crystal & space group & system & measured & theory & remark & result \\
\hline
K2MnS2 & Ibam & on the lattice of Rb2MnS2 & unstrained K2MnS2 (orthorhombic K2MnS2 type, Ibam): ordered moment 2.279 μB (single crystal, for Mn, 4 K, single-crystal neutron diffraction) & PBE0 & - & max. atomic spin moment ms 4.332 Bohr magnetons \\
Cu3Ti-type Cu₃Sn & - & +2.4% equibiaxial strain in (001) & - & PBE+D3(BJ) & - & near-Fermi-level density of states (DOS, window half-width ≈ 0.2 eV) 0.252 states/eV per atom \\
Li2 Nb1 O6 Ta1 & #148 & - & - & WC & - & E_f -2.8 eV per atom \\
Mo1 Se4 Ta1 & #10 & at p = 0.5 GPa & - & rev-vdW-DF2 & - & V/N 21 Å3/atom \\
wurtzite CdTe & P63mc & -0.8% biaxial strain in the (0001) plane & unstrained CdTe (F-43m): highest zone-centre phonon 141 cm⁻¹ (Raman scattering) & Stillinger-Weber (force field) & without LO-TO splitting & highest-frequency Γ mode without LO–TO splitting 171 cm^-1 \\
PtCoGeSi & P21/m & - & - & DFT (LDA) & - & near-Fermi-level density of states (DOS, window half-width ≈ 0.2 eV) 0.236 states/eV per atom \\
GeSi7 & P-43m & - & - & rSCAN & doubtful: it includes the strain energy of another functional's geometry & E_f 0.0 eV per atom \\
ordered GaP₀.₅Sb₀.₅ & #160 & - & - & PBE+D3(BJ) & - & density of states at the Fermi energy 0.024 states/eV per atom \\
Ag1 Na1 O1 & #123 & - & - & SevenNet-0 (machine-learned potential) & - & shear modulus (VRH average) 26.50 GPa; VRH-averaged elastic modulus E 67.78 GPa; highest zone-center phonon frequency of the computed cell 527.2 cm^-1; Voigt-Reuss-Hill Poisson ratio ν_VRH 0.279; isotropic aggregate VP 4.156 km s⁻¹; transverse acoustic velocity vT in polycrystalline form 2.302 km s⁻¹ \\
SrBi2Ta2O9 & I4/mmm & at 4 GPa & - & DFT-PBEsol & - & directionally averaged hole effective mass (harmonic mean) 1.446 m_e \\
As2 I2 In1 V1 & #8 & - & - & PBE+D3(BJ) & - & V/N 28 Å3/atom \\
baddeleyite-type TiO₂ & - & +0.8% equibiaxial strain in (001) & - & DFT-PBEsol & - & longest center-to-vertex distance in the O coordination polyhedron 2.203 Å; perpendicular strain ε⊥ along the (001) normal -0.604 % \\